Calculated properties

SrCaTiO$_{4}$ (Cmcm), at the lattice parameters of SrCaGeO$_{4}$ / r²SCAN / theoretical energy gap 2.50 eV
C$_{8}$H$_{6}$N$_{2}$O$_{2}$Se$_{4}$ (P-1), P = 1.5 GPa / HISS / theoretical energy gap 1.29 eV
ordered KFeAl$_{0.5}$Ga$_{0.5}$H$_{6}$ (C2), under biaxial strain of +1.5% in the (001) plane / r²SCANh / theoretical energy gap 2.85 eV
Mo3WTe8 (Imm2), -0.8% uniaxial strain along [100] / r²SCAN+rVV10 / theoretical energy gap 0.90 eV
PbZrO$_{3}$ (R-3c), +1.5% shear, axes [1-100] and [0001] / GGA-PBEsol / theoretical energy gap 2.42 eV
ZnGa$_{2}$SnO$_{6}$ (R3) / HSE / theoretical energy gap 3.74 eV
ordered Zr$_{0.5}$Ti$_{0.5}$FeIrGa (I-4) / GGA-PBEsol / theoretical energy gap 0.00 eV
SrCuO$_{2}$ (Cmcm), uniaxially strained by +2% along [010], zero transverse strain / HISS (remark: doubtful) / theoretical energy gap 1.54 eV [measured: SrCuO2 (Cmcm): optical gap 1.42 eV (roughly, for light polarised along the Cu–O chains, at 300 K, by optical absorption and photoreflectance, on a single crystal)]
MgAgZn2Se4 (C2) / GGA-PBEsol / theoretical energy gap 0.00 eV
Rh$_{3}$Zn$_{2}$ (R-3m) / GGA-PBEsol / theoretical energy gap 0.00 eV
In4GaP3As2 (Imm2) / TASK / theoretical energy gap 1.22 eV
Mg4IrPtAl2 (P-6m2) / HSEsol / theoretical energy gap 0.00 eV
ordered CrS$_{1.5}$Se$_{0.5}$ (P3m1), under biaxial strain of -0.5% in the (0001) plane / optB88-vdW / theoretical energy gap 0.24 eV
β-Ge3N4 (P63/m) / HSE / theoretical energy gap 3.84 eV
Zr$_{2}$Nb$_{3}$CrN$_{6}$ (P3m1), spin-restricted / GGA-PBEsol / theoretical energy gap 0.00 eV
Mg$_{2}$SiS$_{4}$ (P-3m1), +2% [11-20] uniaxial strain / PBE0 / theoretical energy gap 4.04 eV
CsNaOsO$_{4}$ (I-4) / HSE / theoretical energy gap 2.40 eV
Mn$_{2}$Ni$_{4}$PtPd (Pmmm) / GGA-PBEsol / theoretical energy gap 0.00 eV
Mg$_{3}$SnSe$_{2}$Te$_{2}$ (R3m), (11-20) biaxial strain, ε$_{∥}$ = +2.4%, ε$_{⊥}$ = 0 / GGA-PBEsol / theoretical energy gap 0.33 eV
Cu$_{2}$CdHfSe$_{4}$ (Fmm2) / HSE / theoretical energy gap 2.03 eV
beta-SnSe, under biaxial strain of +3% in the (001) plane / AK13 / theoretical energy gap 0.72 eV [measured: unstrained SnSe (orthorhombic Pnma layered): band gap 0.94 eV (powder, 300 K, diffuse reflectance)]
CaIrPd (Imma) / BLYP / theoretical energy gap 0.00 eV
HfPd4Al3 (R-3m), -1% biaxial strain in the (0001) plane / WC / theoretical energy gap 0.00 eV
CaMg5ZnCu (C2/c) / HSE12s / theoretical energy gap 0.00 eV
Mn$_{2}$FePtNi$_{8}$ (Cm) / HSE / theoretical energy gap 0.00 eV
HfTa2Ge2 (P4/mbm), +2% uniaxial strain along [110] / optB88-vdW / theoretical energy gap 0.00 eV
Mg$_{6}$ZnAl (Cmmm), ordered, space group P4/mmm / vdW-DF2 / theoretical energy gap 0.00 eV
ScRhPb (Pnma) / r²SCAN+SOC / theoretical energy gap 0.00 eV
Ce2ZrO6 (P-3m1) / GGA-PBEsol / theoretical energy gap 1.85 eV
γ-Mg$_{2}$GeO$_{4}$, P = 5 GPa / r²SCAN / theoretical energy gap 4.25 eV [measured: Mg2GeO4 (spinel, Fd-3m): optical gap 5.1 eV (film, spectroscopic ellipsometry)]
LiMgPtBi (F-43m), on the lattice of LiMgPtSb / HSE / theoretical energy gap 0.00 eV
Lu$_{3}$Co$_{2}$Zn (P4/mmm), at the lattice parameters of Y$_{3}$Co$_{2}$Zn / r²SCAN / theoretical energy gap 0.00 eV